crystal & symmetry & case & method & remark & result & lab value \\
\hline
monoclinic SnGa4S7 & Pc & - & PBE+D3 & D3 may have made this false & formation energy from the elements -0.68 eV atom⁻¹ & - \\
orthorhombic NiGd & Cmcm & - & r²SCAN+D4 & - & net magnetic moment μ 3.72 Bohr magnetons per atom & saturation moment per atom 3.6 μB (orthorhombic CrB type, earlier magnetization measurement) \\
triclinic K2Mn(SO4)2·2H2O & P-1 & - & r²SCANh & - & lattice parameter a 6.532 Å; b lattice parameter 7.307 Å; cell length c 10.666 Å; lattice angle α 72.78 degrees; angle β between lattice vectors a and c 74.04 degrees; angle between the a and b axes 69.78 degrees & - \\
orthorhombic antimony selenoiodide & Pnma & - & optB88-vdW & - & lattice parameter a 8.837 Å; b lattice parameter 4.176 Å; cell length c 10.653 Å & a = 8.708, b = 4.131, c = 10.422 Å (on the paper's own axes) \\
FeSi-type osmium monosilicide & P2_13 & geometry optimized with r2SCAN & evGW0 & - & computed band-gap energy 0.83 eV & band gap 0.34 eV (cubic) \\
rock-salt AgCl & Fm-3m & - & rVV10 & - & elastic constant C33 72.4 GPa; elastic constant C44 5.5 GPa; elastic constant C66 5.5 GPa & C44 6.2 GPa (295 K) \\
dolomite CaMg(CO3)2 & R-3 & - & AM05 & - & bulk modulus B_0 89 GPa & bulk modulus 94.1 GPa (dolomite, single crystal, high-pressure single-crystal X-ray diffraction) \\
monoclinic Pb4B2O10S & P2_1/c & - & HSE06+D3 & - & volume 14.4 Å3/atom & volume 14.55 Å³/atom (294 K, diffraction) \\
C15 ScIr2 & Fd-3m & - & HSEsol & - & lattice parameter a 7.291 Å & a = 7.348 Å (C15) \\
rhombohedral K3B6O10Br & R3m & - & revTPSS & - & formation energy from the elements -2.35 eV atom⁻¹ & - \\
orthorhombic osmium sesquisilicide & Pbcn & - & HSEsol & - & computed smallest valence-to-conduction band separation at the same k-point 1.46 eV & band gap 2.3 eV (Ru2Si3 type, orthorhombic, 300 K, direct) \\
jeppeite (potassium hexatitanate) & C2/m & - & MS2 & - & lattice parameter a 15.639 Å; b lattice parameter 3.792 Å; cell length c 9.120 Å; angle β between lattice vectors a and c 99.74 degrees & - \\
α-cobalt & P6_3/mmc & - & vdW-DF2 & - & longitudinal velocity of sound 5.83 km s⁻¹; transverse acoustic velocity 3.12 km s⁻¹; θ_Debye 456 K & longitudinal speed of sound 5.827 km/s (298 K), transverse speed of sound 3.1 km/s (293 K), Debye temperature 440 K (calorimetric, fit at T near theta/2) \\
rock-salt NaBr & Fm-3m & - & rev-vdW-DF2 & - & longitudinal velocity of sound 3.47 km s⁻¹; transverse acoustic velocity 2.00 km s⁻¹; θ_Debye 221 K & longitudinal speed of sound 3.355 km/s (rock salt, 295 K, Hill average of single-crystal elastic constants, ultrasonic pulse), transverse speed of sound 1.885 km/s (298 K), Debye temperature 225 K (rocksalt, calorimetric, low-temperature limit) \\
rhombohedral barium chromate(V) & R-3m & - & r²SCAN+D4 & - & lattice parameter a 5.725 Å; cell length c 21.338 Å & a = 5.745, c = 21.388 Å (296 K, diffraction) \\
orthorhombic HgGdCsSe3 & Cmcm & - & PBE & - & lattice parameter a 4.347 Å; b lattice parameter 16.365 Å; cell length c 11.240 Å & a = 4.276, b = 15.877, c = 11.114 Å (153 K, diffraction, on the paper's own axes) \\